Simulation summary

When tetragonal CdPbH4 [P4/mmm] is calculated with GGA-PBE, the lattice constant a is 3.770 Å, the lattice constant c is 5.386 Å, the density is 7.021 g/cm³, the mean distance to the nearest neighbour is 2.282 Å, the shortest distance from H to its first shell of neighbours is 2.264 Å and the longest distance from H to its first shell of neighbours is 2.878 Å.

When ScSi2NbO8 [I-4m2] is calculated with TASK, the calculated smallest direct gap is 3.904 eV.

We ran GGA-PBEsol on monoclinic SnBaN2C2S2Cl2 [Pm] and found that its mean electron mass is 0.87 electron masses.

When monoclinic Ge2InSbTe5 [Cm] (+3% biaxial strain in the (100) plane) is calculated with GGA-PBE, the lattice constant a is 13.47 Å, the lattice constant b is 6.273 Å, the lattice constant c is 10.07 Å, the density is 5.461 g/cm³, the mean distance to the nearest neighbour is 2.802 Å and the shortest distance from Ge to its first shell of neighbours is 2.734 Å. In experiments on unstrained Ge2InSbTe5 (trigonal, P-3m1), the density is 6.4356 g/cm³ (X-ray density from lattice parameters).

When a two-dimensional (2D) nanosheet of MoSSe (-1% biaxial strain in its plane) is calculated with GGA-PBE (remark: doubtful), the electron affinity is 3.62 eV.

We ran PET-OMat-S (machine-learned potential) on 3R-AgNiO2 [R-3m] (-0.8% uniaxial strain along [11-20]) and found that its volume is 12.0 Å³ per atom. As measured, unstrained AgNiO2 (R-3m) has a volume of 11.45 Å³/atom (diffraction).

When hexagonal AlCdZr4C2 [P-6m2] (-0.75% biaxial strain in the (0001) plane) is calculated with GGA-PBEsol, the density of states within about 0.2 eV of the Fermi level is 0.588 states/eV per atom.

When orthorhombic AuSi4 [Ccce] is calculated with GGA-PBEsol, the density of states at the Fermi level is 0.404 states/eV per atom.

We ran PET-MAD-S 1.6 (machine-learned potential) on Y6InGaC2 [Fm-3m] and found that its bulk modulus is 88 GPa.

When cubic ordered Sn0.5Ge0.5 [F-43m] is calculated with PW91, the bulk modulus is 46 GPa.

When Cd2ZnS3 [I-4m2] (+1% uniaxial strain along [100]) is calculated with LDA, the mean electron mass is 0.14 electron masses.

When a two-dimensional (2D) nanosheet of ScBiS3 is calculated with GGA-PBE, the electron affinity is 4.39 eV.

When cubic CdOsBa2C6 [Fm-3m] is calculated with GGA-PBEsol, the volume is 15.9 Å³ per atom.

When tetragonal ordered Zr0.75Hf0.25O2 [P-4m2] is calculated with GGA-PBE, the calculated smallest direct gap is 4.183 eV.

We ran MACE-MPA-0 (machine-learned potential) on monoclinic NbTiO4 [P2_1] and found that its lowest optical phonon at the zone centre (negative if imaginary) is 97.62 cm⁻¹.

We ran GGA-PBEsol on monoclinic TaBiBa2O6 [C2/m] (-0.5% biaxial strain in the (100) plane) and found that its energy relative to the unstrained cell is 0.813 meV/atom and its mean in-plane stress, positive in tension is -1.462 GPa.

When Cd6HgTe7 [R3m] (-1.5% uniaxial strain along [0001]) is calculated with GGA-PBE, the calculated band gap is 0.23 eV.

When CuPt-ordered GaAlAs2 [R3m] (+3.6% uniaxial strain along [0001]) is calculated with PET-OMAD-S (machine-learned potential), the lowest optical phonon at the zone centre (negative if imaginary) is 63.77 cm⁻¹.

We ran LDA on trigonal ordered In0.25Ga0.75Se [P3m1] (remark: doubtful: it includes the strain energy of another functional's geometry) and found that its energy of formation is -0.53 eV per atom.

We ran r²SCAN on monoclinic Sr3Si2P4 [C2/c] (on the lattice of Sr3Si2As4) (remark: without LO-TO splitting) and found that its top optical phonon is 474 cm⁻¹.

We ran LDA+U on orthorhombic WCdSr2O6 [Imm2] (remark: doubtful) and found that its hole mass (harmonic mean over directions) is 0.637 m_e.

We ran GW (G0W0 from PBE) on CdI2-type HfS2 and found that its calculated smallest direct gap is 2.811 eV.

We ran GGA-PBEsol on trigonal ordered In0.5Al0.5Sb [P3m1] (-1.5% biaxial strain in the (0001) plane) and found that its lattice constant a is 4.404 Å, its lattice constant c is 22.08 Å, its density is 5.174 g/cm³, its mean distance to the nearest neighbour is 2.693 Å, its shortest distance from Al to its first shell of neighbours is 2.650 Å and its longest distance from Al to its first shell of neighbours is 2.683 Å.

We ran AM05 on cubic pyrochlore Ta2Pb2O7 (at 6 GPa) and found that its volume is 13.4 Å³ per atom.

We ran revPBE on a sheet of GeSSe and found that its energy of formation is -0.11 eV per atom.

We ran vdW-DF on monoclinic ordered Mg0.5Zn0.5SnO3 [Pm] (+1.5% uniaxial strain along [010], other dimensions held) and found that its mean electron mass is 0.18 electron masses.

We ran GGA-PBEsol on monoclinic Zn5Mg2O7 [Cm] (+1.2% biaxial strain in the (001) plane) and found that its volume is 12.0 Å³ per atom.

When tetragonal NbW7 [P-4m2] is calculated with r2SCAN+SOC, the density of states within about 0.2 eV of the Fermi level is 0.376 states/eV per atom.

When monoclinic MoVNbSc [Pm] (+0.75% uniaxial strain along [100]) is calculated with PET-OMAD-S (machine-learned potential), the volume is 16.4 Å³ per atom.

When cementite-type Pd3P is calculated with LDA, the density of states within about 0.4 eV of the Fermi level is 0.388 states/eV per atom.

We ran PET-OMAD-S+D3(BJ) (machine-learned potential) on In4Al2B2Sb3As5 [P1] and found that its shear modulus (Hill average) is 27.73 GPa, its Young's modulus (Hill average) is 72.84 GPa, its energy relative to the Amm2 order is 20.43 meV/atom, its Poisson's ratio (Hill average) is 0.314, its Vickers hardness (empirical estimate) is 4.187 GPa and its longitudinal speed of sound in a polycrystal is 4.298 km/s.

We ran EAM (force field) on hexagonal AlCu2Ag [P-6m2] and found that its lowest optical phonon at the zone centre (negative if imaginary) is 60.30 cm⁻¹.